formula, space group, case, functional, remark, result, measured
Pb2GeGa5, P3m1, on the lattice of Sn2GeGa5, DFT (PBEsol), -, computed energy gap 0.00 eV, -
rock-salt ScS, Fm-3m, -1% biaxial strain in the (001) plane, r2SCAN meta-GGA, -, mean density of states in a window of roughly ±0.2 eV centred on E_F 0.506 states/eV per atom; mean carrier speed at the Fermi energy 7.541 10⁵ m/s; E_strain 3.294 meV atom⁻¹; direction-averaged in-plane stress σ_ip (positive for tension) -2.909 GPa, -
orthorhombic TiVSi2, Immm, -, vdW-DF-cx, -, mean density of states in a window of roughly ±0.2 eV centred on E_F 0.631 states/eV per atom; mean carrier speed at the Fermi energy 4.140 10⁵ m/s, -
trigonal ordered Sn0.375Si0.125Ge0.5, P3m1, "under biaxial strain of -1.5% in the (11-20) plane, other dimensions fixed", DFT (PBE), -, softest optical mode frequency at q = 0 (negative if unstable) 27.30 cm^-1, -
orthorhombic SnSi3CGe3, Pmm2, -, DFT (PBEsol), -, average volume per atom 19.2 Å³ per atom, -
YTaCl8, P2, -, PET-OMAD-S (machine-learned potential), doubtful: it includes the strain energy of another functional's geometry, formation energy from the elements -1.69 eV per atom, -
rhombohedral ordered GeS0.5Se0.5, R-3m, -, DFT (PBE), -, average volume per atom 21.5 Å³ per atom, -
tetragonal Y2AsPSe8, I-4m2, -, DFT (PBEsol), -, formation energy from the elements -0.69 eV per atom, -
orthorhombic ordered Zr0.75Hf0.25O2, Pmm2, -, revPBE, -, effective mass of electrons 0.81 m₀, -
delafossite CuInO2, R-3m, +2.25% biaxial strain in the (0001) plane, PBE0, -, computed direct band gap 3.061 eV, -
orthorhombic Nb2MnSi6, C222, ε_biax = +3% in the (001) plane, DFT-LDA, -, net magnetization 0.09 μB per atom, -
orthorhombic titanium orthosilicate, Cmmm, ε_biax = +0.5% in the (001) plane, DFT (PBE), -, effective mass of electrons 0.82 m₀, -
orthorhombic ordered Zr0.25Ti0.75S2, C222, "under biaxial strain of -1.5% in the (001) plane, other dimensions fixed", MACE-MPA-0 (machine-learned potential), -, E_strain 3.129 meV atom⁻¹; direction-averaged in-plane stress σ_ip (positive for tension) -1.638 GPa, -
HfZrSe4, P-4m2, at 3 GPa, DFT (PBEsol), -, softest optical mode frequency at q = 0 (negative if unstable) -38.61 cm^-1, -
monoclinic LiSbS2, C2/c, -, PET-MAD-S 1.6 (machine-learned potential), -, average volume per atom 21.6 Å³ per atom, -
Cd4SSeTe2, Pm, +1.5% biaxial strain in the (001) plane, PW91, doubtful: the gap is so narrow that the bands may be crossed or inverted, computed direct band gap 0.038 eV, -
HfTiSiGe, Pm, -, PET-OMat-S (machine-learned potential), -, softest optical mode frequency at q = 0 (negative if unstable) 105.2 cm^-1, -
tetragonal PbCaHf2O6, P4/mmm, at a pressure of 3 GPa, PBE0, -, computed direct band gap 5.367 eV, -
rhombohedral FeCo2Ni4, R-3m, -, DFT (PBE), -, net magnetization 1.21 μB per atom, -
Ga2Al2SnO8, C2/m, -, PET-OMat-S (machine-learned potential), -, average volume per atom 11.6 Å³ per atom, -
monoclinic FeCo2Te4, C2/m, at a pressure of 10 GPa, DFT (PBEsol), -, average volume per atom 18.0 Å³ per atom, -
rhombohedral Li2CuMn3O8, R-3m, -, SevenNet-l3i5 (machine-learned potential), -, average volume per atom 10.4 Å³ per atom, -
tetradymite-type Sb2SeTe2, -, +0.75% uniaxial strain parallel to [11-20], PBE+D3(BJ), -, length of lattice vector a 4.191 Å; length of lattice vector c 29.25 Å; crystallographic density D_x 6.438 g/cm3; average distance from each atom to its closest neighbor 2.986 Å; minimum distance from Te to its nearest neighbors 2.983 Å; longest Te bond length in the first coordination shell 2.988 Å, "unstrained Sb2SeTe2 (tetradymite type, R-3m): a = 4.188, c = 29.937 Å"
Sn2PbSi5, Cmm2, -, GFN1-xTB (tight binding), -, average volume per atom 25.6 Å³ per atom, -
1T-HfSe2, P-3m1, +3.6% shear strain between [11-20] and [0001], PBE+D3(BJ), -, softest optical mode frequency at q = 0 (negative if unstable) 97.24 cm^-1, -
tetragonal ordered ZnSe0.5Te0.5, P-4m2, -, GLLB-SC, -, computed energy gap 1.58 eV, "ZnSe0.5Te0.5 (alloy, F-43m): band gap = 2.3 eV"
orthorhombic tantalum(V) nitride, Imm2, -, r2SCAN meta-GGA, -, average volume per atom 11.5 Å³ per atom, Ta3N5 (Cmcm): volume = 12.82 Å³/atom (diffraction)
orthorhombic hafnium silicate, Cmmm, at a pressure of 6 GPa, DFT (PBE), -, average volume per atom 10.1 Å³ per atom, HfSiO4 (I41/amd) at ambient pressure: volume = 10.73 Å³/atom (diffraction)
tetragonal TmVSi2, I4_1/amd, -, DFT (PBE), -, average volume per atom 17.1 Å³ per atom, -
K3PdMnO4, Cmcm, -, PBE+U, -, net magnetization 0.00 μB per atom, -
cubic HfRh3, Pm-3m, ε_biax = -3.6% in the (001) plane, rev-vdW-DF2, -, average volume per atom 14.7 Å³ per atom, unstrained HfRh3 (Pm-3m): volume = 14.96 Å³/atom (diffraction)
orthorhombic ReTiMo2Te8, Pmm2, strained +2.25% in shear between [100] and [010], rVV10, -, mean density of states in a window of roughly ±0.4 eV centred on E_F 0.603 states/eV per atom; E_strain 0.882 meV atom⁻¹; shear stress τ 0.350 GPa, -